When PbZnTe2 in P3m1 is calculated with DFT-PBEsol, the enthalpy of formation is -0.24 eV atom⁻¹. We ran DFT-PBEsol on SnSiC2 in P63mc (+1.5% uniaxial strain along [11-20]) and found that its hole conductivity effective mass (directional harmonic mean) is 0.496 m0, its strain energy is 2.576 meV per atom and its σ (uniaxial, tension positive) is 4.356 GPa. We ran DFT (r2SCAN) on CsVS2O6 in Cc and found that its largest local magnetic moment (spin contribution) is 1.860 μ_B. We ran DFT-PBEsol on ordered Hf<sub>0.5</sub>Zr<sub>0.5</sub>O<sub>2</sub> in I4<sub>1</sub>/a (biaxially strained by +4.5% in the (001) plane) (remark: doubtful) and found that its cell parameter along the c axis is 10.16 angstrom, its minimum distance from Hf to its nearest neighbors is 2.071 angstrom, its maximum first-shell bond length around hafnium is 2.071 angstrom and its (001) out-of-plane strain is -1.452 %. We ran PBE+U on GdMoRe3Si2 in Pnnm and found that its mean atomic volume is 17.0 Å³/atom. When Pb3ZrSn2O9 in P4/mmm (on the lattice of Pb3ZrTi2O9) is calculated with DFT (r2SCAN), the m<sub>e</sub>* is 0.30 m0. When Sc<sub>3</sub>Ga<sub>5</sub>BAl<sub>3</sub>N<sub>12</sub> in P31m (biaxially strained by -3% in the (10-10) plane) is calculated with PBE0, the calculated band gap is 4.18 eV. When Al<sub>3</sub>PAs<sub>2</sub> in P3m1 is calculated with DFT-PBE, the mean atomic volume is 22.7 Å³/atom. When ordered Si<sub>0.5</sub>Ge<sub>0.5</sub> in R3 is calculated with Tersoff (force field) (remark: doubtful: it relaxed to a cell whose proportions differ from the given one's by over 8%), the c<sub>44</sub> is 35.99 GPa, the Voigt-Reuss-Hill Poisson ratio ν<sub>VRH</sub> is 0.280, the Vickers hardness (empirical model) is 6.946 GPa, the longitudinal sound velocity v<sub>l</sub> (polycrystalline) is 5.890 km/s, the transverse wave speed c<sub>T</sub> in a polycrystalline solid is 3.257 km/s and the Debye temperature (elastic) is 402.9 K. We ran AM05 on hexagonal close-packed Li (biaxially strained by +2.4% in the (11-20) plane) and found that its density of states N(E) averaged over approximately E<sub>F</sub> ± 0.2 eV is 0.496 states/eV per atom and its mean Fermi velocity ⟨v<sub>F</sub>⟩ is 7.898 10⁵ m/s. We ran DFT-PBEsol on YGaS2H2 in Pmm2 and found that its calculated band gap is 0.00 eV. When TaGe<sub>2</sub> in I4/mmm is calculated with PET-OMat-S (machine-learned potential) (remark: without LO-TO splitting), the highest optical phonon frequency at Γ is 207 cm^-1. We ran DFT-PBEsol on ordered Sn<sub>0.5</sub>Ge<sub>0.5</sub>P in I-42d and found that its density is 4.878 g/cm3, its mean nearest-neighbour (NN) spacing is 2.446 angstrom, its lattice constant a is 6.612 angstrom, its cell parameter along the c axis is 7.890 angstrom and its average distance from the P site to its 2 nearest neighbors is 2.344 angstrom. When AgO<sub>4</sub>I in I-42m (biaxially strained by +1% in the (001) plane) is calculated with HSE06+D3(BJ), the calculated band gap is 1.73 eV. Measurements on unstrained AgO4I (I41/a) find an optical gap of 1.69 eV (powder, direct, UV-vis diffuse reflectance). When AgDyS2 in R-3m is calculated with PET-OMat-S (machine-learned potential), the enthalpy of formation is -1.29 eV atom⁻¹. We ran PET-OMAD-S (machine-learned potential) on ordered Sn<sub>0.5</sub>Si<sub>1.5</sub>GeC in Pmm2 (ε_[010] = -0.75%, uniaxial) (remark: doubtful: it relaxed to a cell whose proportions differ from the given one's by over 8%) and found that its mean atomic volume is 16.4 Å³/atom. We ran GW (G0W0 from PBEsol) on SnO<sub>2</sub> in P3<sub>2</sub>21 and found that its calculated E<sub>g</sub> (direct) is 3.393 eV. As measured, SnO2 (P42/mnm) has a band gap of 3.6 eV (bulk). When Cu2AuIn in F-43m (at 8 GPa) is calculated with SevenNet-l3i5 (machine-learned potential), the mean atomic volume is 15.1 Å³/atom. We ran DFT-PBE on SnAlZn<sub>3</sub>Pt<sub>3</sub> in Amm2 and found that its lattice constant a is 4.225 angstrom, its unit-cell edge length b is 7.321 angstrom, its cell parameter along the c axis is 8.269 angstrom, its density is 12.04 g/cm3 and its mean nearest-neighbour (NN) spacing is 2.621 angstrom. We ran DFT-PBE on Hf<sub>3</sub>Si<sub>3</sub>N<sub>8</sub> in R3 and found that its density is 7.275 g/cm3, its mean nearest-neighbour (NN) spacing is 1.816 angstrom, its lattice constant a is 9.265 angstrom, its cell parameter along the c axis is 6.740 angstrom and its average distance from the Hf site to its 4 nearest neighbors is 2.100 angstrom. We ran PET-OMAD-S (machine-learned potential) on ordered AlP<sub>0.25</sub>As<sub>0.5</sub>Sb<sub>0.25</sub> in Cm and found that its enthalpy of formation is -0.36 eV atom⁻¹. We ran PET-OMat-S (machine-learned potential) on MnCuO<sub>2</sub> in P-1 (biaxially strained by +2.4% in the (100) plane) and found that its mean atomic volume is 12.5 Å³/atom. Measurements on unstrained MnCuO2 (C2/m) find a volume of 11.38 Å³/atom (diffraction). We ran DFT-PBEsol on ordered NaTa<sub>0.5</sub>Nb<sub>0.5</sub>O<sub>3</sub> in R3 and found that its c<sub>33</sub> is 220.7 GPa, its c<sub>44</sub> is 51.85 GPa, its Voigt-Reuss-Hill Poisson ratio ν<sub>VRH</sub> is 0.279, its longitudinal sound velocity v<sub>l</sub> (polycrystalline) is 6.100 km/s, its transverse wave speed c<sub>T</sub> in a polycrystalline solid is 3.376 km/s and its Debye temperature (elastic) is 490.7 K. We ran HSE06@PBE on CdNa<sub>2</sub>GeO<sub>4</sub> in I-4m2 (at p = 3 GPa) and found that its calculated E<sub>g</sub> (direct) is 3.284 eV. We ran DFT-PBEsol on NbAs in I4<sub>1</sub>md (biaxially strained by +1% in the (110) plane) and found that its strain energy is 3.986 meV per atom and its avg. in-plane stress (+ = tension) is 3.892 GPa. We ran DFT (LDA) on PtVTe<sub>4</sub> in P2/m ((100) plane strained biaxially by +3%, remaining dimensions unchanged) and found that its density of states N(E) averaged over approximately E<sub>F</sub> ± 0.2 eV is 0.750 states/eV per atom, its spin polarization around the Fermi energy is 56.78 % and its largest local magnetic moment (spin contribution) is 1.696 μ_B. When In<sub>2</sub>O<sub>2</sub>Te in I4/mmm is calculated with PW91, the density of states N(E) averaged over approximately E<sub>F</sub> ± 0.2 eV is 0.202 states/eV per atom. When Y2Sc3N5 in C2/m (+1.5% biaxial strain in the (001) plane) is calculated with DFT-PBEsol, the maximum first-shell bond length around yttrium is 2.413 angstrom and the (001) out-of-plane strain is -0.722 %. When Zr<sub>3</sub>Si<sub>3</sub>N<sub>8</sub> in P-6 is calculated with DFT (r2SCAN) (remark: doubtful: it includes the strain energy of another functional's geometry), the enthalpy of formation is -1.27 eV atom⁻¹. When Sr<sub>6</sub>N<sub>2</sub>BiAs in Fm-3m is calculated with PET-OMAD-S (machine-learned potential), the longitudinal sound velocity v<sub>l</sub> (polycrystalline) is 4.344 km/s, the transverse wave speed c<sub>T</sub> in a polycrystalline solid is 2.856 km/s and the Debye temperature (elastic) is 311.8 K. We ran PBE0@PBE on ordered Li<sub>0.5</sub>Na<sub>0.5</sub>Cl<sub>0.5</sub>Br<sub>0.5</sub> in R3m and found that its calculated E<sub>g</sub> (direct) is 6.383 eV. We ran PET-OMat-S (machine-learned potential) on CuCoZr<sub>2</sub> in Pm and found that its enthalpy of formation is -0.25 eV atom⁻¹.